Task: estimate the MACE-MPA-0+D3(BJ) (machine-learned potential) result for Ga2InAs3 in C222, No. 21.
Answer: atomic volume 25 Å³ per atom

Task: estimate the PET-MAD-S 1.6 (machine-learned potential) result for GaAlCaSe4 in I-4, No. 82.
Answer: atomic volume 27 Å³ per atom

Task: estimate the PBEsol result for MnCrO4 in Cmmm, No. 65 (uniaxially strained by -0.75% along [100]).
Answer: atomic volume 9 Å³ per atom
Measurements on unstrained MnCrO4 (Cmcm) find a volume of 12.84 Å³/atom (298 K, diffraction).

Task: estimate the PET-MAD-S 1.6 (machine-learned potential) result for ZnCdS2 in P3m1, No. 156 (ordering with P3m1 symmetry, 12% of pairs unlike).
Answer: atomic volume 22 Å³ per atom

Task: estimate the PBEsol result for half-Heusler BiNiY in F-43m, No. 216.
Answer: atomic volume 22 Å³ per atom

Task: estimate the PBEsol result for Ag7Li in Fm-3m, No. 225.
Answer: atomic volume 16 Å³ per atom

Q: What does LDA give for ZrSiO4 in F-43m, No. 216?
A: The atomic volume is 23 Å³ per atom.
When ZrSiO4 (I41/amd) is measured, the volume is 10.94 Å³/atom (diffraction).

Task: estimate the PBEsol+D3(BJ) result for AlGaInP3 in Cm, No. 8 (at 4 GPa).
Answer: atomic volume 21 Å³ per atom

Q: What does SevenNet-l3i5 (machine-learned potential) give for NbSi2CGe2 in P3m1, No. 156?
A: The atomic volume is 16 Å³ per atom.

Q: What does r2SCAN give for antiperovskite SnCo3C (remark: doubtful)?
A: The atomic volume is 11 Å³ per atom.

Task: estimate the SCAN result for wurtzite ZnS in P63mc (-1.5% biaxial strain in the (0001) plane).
Answer: atomic volume 19 Å³ per atom
In the lab, unstrained ZnS (P63mc) shows a volume of 19.81 Å³/atom (diffraction).

Task: estimate the PBE result for V3Zr2N5 in R-3m, No. 166 (uniaxially strained by -0.75% along [0001]).
Answer: atomic volume 10 Å³ per atom

Task: estimate the PBE result for Al2Ga3InN6 in P3m1, No. 156 (+2.25% biaxial strain parallel to (0001)).
Answer: atomic volume 12 Å³ per atom

Q: What does PBE give for Sn3GePb2 in Imm2, No. 44?
A: The atomic volume is 37 Å³ per atom.

Q: What does LDA give for TiOS in P-4m2, No. 115?
A: The atomic volume is 16 Å³ per atom.

Task: estimate the PBE+D3 result for AuInO in Cmme, No. 67 (at 3 GPa).
Answer: atomic volume 19 Å³ per atom

Q: What does PBE give for fcc Ir?
A: The atomic volume is 14 Å³ per atom.
Measurements on it find a volume of 14.15 Å³/atom (diffraction).

Task: estimate the MACE-MPA-0 (machine-learned potential) result for ZnCoTe2 in P-4m2, No. 115.
Answer: atomic volume 27 Å³ per atom

Q: What does PBE+D3(BJ) give for kesterite SnZnCu2S4 (-1% biaxial strain parallel to (001))?
A: The atomic volume is 20 Å³ per atom.
Experimentally, unstrained SnZnCu2S4 (I-4) has a volume of 20.02 Å³/atom (293 K, diffraction).

Q: What does PBE+D3(BJ) give for WSeTe in P-6m2, No. 187?
A: The atomic volume is 22 Å³ per atom.

Task: estimate the PBE+D3(BJ) result for Ga3InSe2S2 in P3m1, No. 156 (at 4.5 GPa).
Answer: atomic volume 22 Å³ per atom

Task: estimate the MACE-MPA-0 (machine-learned potential) result for ZnHg2MgO4 in Pmmm, No. 47.
Answer: atomic volume 13 Å³ per atom

Q: What does MACE-MPA-0 (machine-learned potential) give for CrFePt3Ni3 in P-4m2?
A: The atomic volume is 13 Å³ per atom.

Task: estimate the rev-vdW-DF2 result for In4Se3S in P3m1, No. 156.
Answer: atomic volume 29 Å³ per atom